rock-salt zinc oxide [Fm-3m, No. 225], under biaxial strain of -1% in the (001) plane by GGA-PBE => E(ε) − E(0) 1.774 meV/atom, average in-plane stress (tensile positive) -2.825 GPa
MoO3 [Cmcm], +2.4% uniaxial strain along [001], other dimensions held by rev-vdW-DF2 => average distance from each atom to its closest neighbor 1.809 Å, distance from molybdenum to the closest atom in its first coordination shell 1.679 Å, maximum first-shell bond length around molybdenum 1.679 Å
CsHgVF6 [Imma, No. 74] by PBE+U => total magnetic moment per atom 0.00 μB per atom
ThTi2O6 [C2/c], -1% uniaxial strain along [010] by r²SCAN (remark: without LO-TO splitting) => highest-frequency Γ mode without LO–TO splitting 734 cm^-1; vs observed: unstrained ThTi2O6 (brannerite (monoclinic), C2/m): highest zone-centre phonon = 765 cm⁻¹ (ceramic, Raman spectroscopy)
CsLiS [P6_3/mmc, No. 194] by GGA-PBEsol => lowest optical-branch frequency at the BZ center (negative for an imaginary mode) 43.86 cm^-1, average high-frequency dielectric constant 4.038, long-wavelength index of refraction (isotropic average) 2.009, birefringence (n_e − n_o) 0.139
1T-titanium diselenide by PBE+D3(BJ) => mean density of states in a window of roughly ±0.2 eV centred on E_F 0.313 states/eV per atom, average Fermi velocity 4.193 10⁵ m/s
Fe3PtNi8 [Pmmm, No. 47], under biaxial strain of -3% in the (100) plane by PET-OMat-S (machine-learned potential) => E(ε) − E(0) 17.20 meV/atom, average in-plane stress (tensile positive) -8.200 GPa
WTaTe4, free-standing 2D crystal by GGA-PBEsol => electron work function 4.78 eV